HSE06 predicts that AlSiCN (space group P3m1, No. 156) has a calculated Eg (direct) of 3.39 eV.

HSE06 gives ReAsBr (space group F4̄3m, No. 216) a calculated Eg (direct) of 1.24 eV.

HSE06 predicts that LaTeF (space group Pnma, No. 62) has a calculated Eg (direct) of 2.55 eV.

HSE06 predicts that Zn2GaB3S8 (space group P-4) has a calculated Eg (direct) of 3.83 eV.

HSE06 gives B2O3 (space group R32) a calculated Eg (direct) of 7.73 eV and a theoretical density of 1.52 g/cm³. Measurements on B2O3 (amorphous) find a density of 1850 kg/m³.

PBE gives MgScAlS₄ (space group I4̄, No. 82) a calculated Eg (direct) of 2.54 eV.

r2SCAN predicts that Li₆OF₄ (space group C2/m, No. 12) has a calculated Eg (direct) of 6.71 eV.

HSE06 predicts that NaBO₂ (sodium metaborate) (space group P2₁/c, No. 14) has a calculated Eg (direct) of 5.93 eV and a theoretical density of 2.08 g/cm³. Measurements on NaBO2 (R-3c) find a density of 2464 kg/m³, or 2.464 g/cm³ (298 K).

HSE06 gives rhombohedral cesium lead fluoride a calculated Eg (direct) of 4.84 eV.

r2SCAN gives TlS (space group R3m) a calculated Eg (direct) of 0.62 eV. When TlS (α-NaFeO2 type, R-3m) is measured, the optical gap is 1.0 eV (normal conditions, approximate, optical absorption).

PBE predicts that LiMgBN₂ (space group I4̄m2, No. 119) has a calculated Eg (direct) of 3.56 eV.

HSE06 gives TlMgIBr₂ (space group Pnma, No. 62) a calculated Eg (direct) of 4.11 eV.

HSE06 predicts that NaTlTc2O8 (space group I-4) has a calculated Eg (direct) of 3.28 eV.

HSE06 gives α-PbO2-type germanium dioxide a calculated Eg (direct) of 3.98 eV. As measured, GeO2 (rutile, P42/mnm) has a band gap of 4.68 eV (10 K, optical absorption).

HSE06 predicts that CsCaBi (space group Cmcm, No. 63) has a calculated Eg (direct) of 1.72 eV.

HSE06 gives ScAlN2 (space group P3m1) a calculated Eg (direct) of 4.63 eV, a theoretical density of 3.70 g/cm³ and a decomposition energy ΔEd (compound minus competing phases) of 217 meV/atom.